Computed values

According to r²SCAN+D4, monoclinic HfMo₆S₁₄I₄Br₂Cl₆ [No. 12] has an elongation of the crystal's equilibrium form of 1.15, a Wulff shape flatness of 2.3, an area fraction of the dominant facet family in the Wulff shape of 24 %, a Wulff-averaged surface energy of 0.16 J/m2 and a formation energy ΔE_f for a 5 nm crystallite of -0.825 eV per atom.

According to r²SCANh, triclinic Mg₄TiN₄ [No. 2] has a net spin moment of 0.0 μB per atom.

At the r²SCAN+rVV10 level, a (010)-oriented surface of orthorhombic Te₂SO₇ [No. 31] shows an ionization potential (IP) of 8.6 eV.

At the r²SCAN+rVV10 level, cubic Mg₃HgTe₄ [No. 215] shows a net spin moment of 0.0 μB per atom.

At the HSE06 level, rhombohedral KScO₂ [No. 166] shows a net spin moment of 0.0 μB per atom.

At the r2SCAN level, monoclinic CaBiZnO₂(AsO₄) [No. 14] shows a ΔH_f of -1.9 eV per atom.

At the r2SCAN level, tetragonal NaLi₅O₃ [No. 129] shows a volumetric mass density of 2.27 g/cm^3 and an atomisation energy per atom of 3.81 eV per atom.

According to HSE06, monoclinic CuCdGaS₃ [No. 8] has a theoretical E_g^dir of 1.42 eV.

According to r2SCAN, Ti2Ir2SnS [I-42d] has a net spin moment of 0.0 μB per atom.

At the r2SCAN level, hexagonal Sc₃Ti₂Si₃ [No. 193] (remark: the magnetic order is undecided) shows a maximum on-site magnetic moment of 0.67 μB, a saturation magnetization of 0.17 T, a spin polarization ratio at the Fermi energy (absolute value) of 14 % and a magnetic energy difference ΔE = E_other − E_FM (lowest-energy other order) of 0.0 meV per magnetic atom.

According to r2SCAN, orthorhombic FeCo₂P₃ [No. 62] has an average volume per atom of 11 A^3/atom.

According to r²SCAN+rVV10, tetragonal GeS₂ [No. 137] has an average volume per atom of 22 A^3/atom. As measured, GeS2 (I-42d) has a volume of 22.88 Å³/atom (diffraction).

At the r2SCAN level, trigonal Hf₁₀Ge₇ [No. 162] shows an average volume per atom of 19 A^3/atom.

At the HSE06 level, verneite (Na₂Ca₃Al₂F₁₄) shows a theoretical E_g^dir of 9.65 eV.

According to r²SCAN+U, rhombohedral ZnNiO₂ [No. 166] has an average volume per atom of 9 A^3/atom.

At the DD-r²SCANH with spin-orbit coupling level, WO3 [P6mm] shows a DD-r2SCANH minimum direct gap minus fundamental gap of 0.46 eV.

According to HSE06, Ruddlesden–Popper BaLa₂In₂O₇ has an average volume per atom of 15 A^3/atom. Experiment gives BaLa2In2O7 (P42/mnm) a volume of 15.18 Å³/atom (diffraction).

At the a fit to the RPA's screening (on r²SCAN's bands) level, tetragonal Li₃Al₂SbTe₂Br₂ [No. 119] shows an inverse screening length μ of 1.11 Å⁻¹.

At the r²SCAN+rVV10 level, triclinic Cu₁₂Cd₆Sn₅MoTe₁₇Se₆Br [No. 1] shows a bulk modulus K of 49 GPa.

At the r2SCAN level, Tl2Si3O7 [P-421m] shows a G-modulus of 31 GPa and a Young's modulus of 79 GPa.

According to r²SCAN+rVV10, a (110)-oriented surface of orthorhombic Na₅WSbSe₈ [No. 43] has a specific surface energy of 0.3 J/m2.

At the r2SCAN level, a (001)-oriented surface of tetragonal KIn₆As₅Te₂ [No. 115] shows a specific surface energy of 0.2 J/m2.

At the r2SCAN level, orthorhombic Cu₂NiAl [No. 51] shows a volumetric mass density of 7.57 g/cm^3, a decomposition energy ΔE_d (compound minus competing phases) of 43 meV/atom, an atomisation energy per atom of 4.30 eV per atom and a total density of states (TDOS) at E_F of 0.36 per eV per atom.

At the r2SCAN level, Ni4GeSi [P-6m2] shows a ΔH_f of -0.3 eV per atom.

At the r2SCAN level, NbNiSn [F-43m] shows a G-modulus of 70 GPa and a Young's modulus of 183 GPa.

According to r2SCAN, a (120)-oriented surface of tetragonal Sc₄WRu₅ [No. 83] has a specific surface energy of 2.4 J/m2.

According to r2SCAN, hexagonal Ti₂VC₃ [No. 194] has a net spin moment of 0.1 μB per atom.

At the r2SCAN level, orthorhombic CoNi₄BiSb₄ [No. 63] shows a G-modulus of 55 GPa and a Young's modulus of 142 GPa.

At the r²SCAN+U level, Zn11Mn6Fe6O32 [C2/m] (remark: the magnetic order is undecided) shows a net spin moment of 0.2 μB per atom.

According to r²SCAN+U, scaled to measurement, orthorhombic perovskite CaZrO₃ has a photoluminescence (PL) emission energy of divalent manganese from r2SCAN with a Hubbard U correction of 2.02 eV.

At the r²SCAN+U level, tetragonal PtTi₄O₁₀ [No. 136] shows a bulk modulus K of 240 GPa.

At the r2SCAN level, a (33-1)-oriented surface of monoclinic B₃AsP₂ [No. 9] shows a specific surface energy of 1.9 J/m2.